Calculated properties

Zr3NbN4 (space group R-3m), (11-20) surface, 6.4 Å film / r2SCAN+rVV10 / E$_{vac}$ − E$_F$ 2.97 eV
Al$_3$Pt(0 1 0) surface (space group Pnma), film thickness 11.5 Å / r2SCAN / E$_{vac}$ − E$_F$ 3.88 eV
Cd$_2$Au$_4$Ca(1 0 0) surface (space group I4/mmm), film thickness 10.6 Å / r2SCAN / E$_{vac}$ − E$_F$ 4.56 eV
TaSe$_2$ (space group R-3m), 2D sheet, layer count 3 / LDA+SOC / E$_{vac}$ − E$_F$ 4.99 eV; vs lab value: TaSe2 (P63/mmc): work function = 5.5 eV (film, 4 layers, in-situ ultraviolet photoemission)
FeB(1 0 0) surface (space group Cmcm), film thickness 5.7 Å / r2SCAN (remark: doubtful) / E$_{vac}$ − E$_F$ 4.58 eV; vs lab value: FeB (Pnma): work function = 3.6 eV
SnPd(10-10) surface (space group P6$_3$/mmc), film thickness 14.1 Å / r2SCAN / E$_{vac}$ − E$_F$ 4.27 eV
NiCo$_2$Ir(11-20) surface (space group P-6m2), film thickness 5.2 Å / r2SCAN+rVV10 / E$_{vac}$ − E$_F$ 4.72 eV
Ti3Co (space group Imm2), (100) surface, 8.6 Å film / vdW-DF3-opt2 / E$_{vac}$ − E$_F$ 3.87 eV
Pd$_7$ScAs$_2$(1 0 0) surface (space group I4/mmm), film thickness 8.0 Å / r2SCAN / E$_{vac}$ − E$_F$ 4.48 eV
LaScNi2Si2, (11-20) film, about 8 Å thick (on the ordered crystal's own axes), with Lu for the outermost La / PBEsol / E$_{vac}$ − E$_F$ 4.18 eV
Rh$_8$Ru, (100)-cut slab, ~8 Å thick ({110} of the parent cubic lattice) / HSE06 / E$_{vac}$ − E$_F$ 4.26 eV
Ta$_3$HfSi$_2$(1 1 0) surface (space group Fmm2), film thickness 6.6 Å / r2SCAN / E$_{vac}$ − E$_F$ 3.91 eV